When BeZnSiGeAs4 (C2, #5) (ordered, space group I-4) is calculated with HSE06, the atomic volume is 20.7 A^3/atom. When Sr2Au6Ge (strontium gold germanide) (Fm-3m, #225) is calculated with r2SCAN, the atomic volume is 22.5 A^3/atom. We ran SevenNet-l3i5 (machine-learned potential) on Co2FeSi (P42/mmc) and found that its atomic volume is 11.2 A^3/atom. When PuTl3 intermetallic (Pm-3m, #221) is calculated with PET-OMat-S (machine-learned potential), the atomic volume is 27.8 A^3/atom. When KCdN3O6 (R3, #146) is calculated with CAM-B3LYP, the atomic volume is 14.0 A^3/atom. In experiments on KCdN3O6 (R3), the volume is 13.80 Å³/atom (diffraction). When Pd5Zn4Al intermetallic (P4/mmm, #123) is calculated with r2SCAN, the atomic volume is 14.0 A^3/atom. We ran r2SCAN+rVV10 on ordered Mg0.5Cd0.5Cl (P63/mmc, #194) and found that its atomic volume is 26.7 A^3/atom. When Nb3VSe10 (niobium vanadium selenide) (Pm, #6) is calculated with r2SCAN+D3(BJ), the atomic volume is 25.6 A^3/atom. When Fe2Mn7 intermetallic (P-62m, #189) is calculated with PET-OMat-S (machine-learned potential), the atomic volume is 10.8 A^3/atom. We ran N12 on Sr2RhAl (R3m) and found that its atomic volume is 31.7 A^3/atom. We ran HSE06 on CsKZnPb intermetallic (Ama2, #40) and found that its atomic volume is 42.3 A^3/atom. We ran r2SCAN+rVV10 on ScV2B6 (scandium vanadium boride) (P6/mmm, #191) and found that its atomic volume is 8.4 A^3/atom.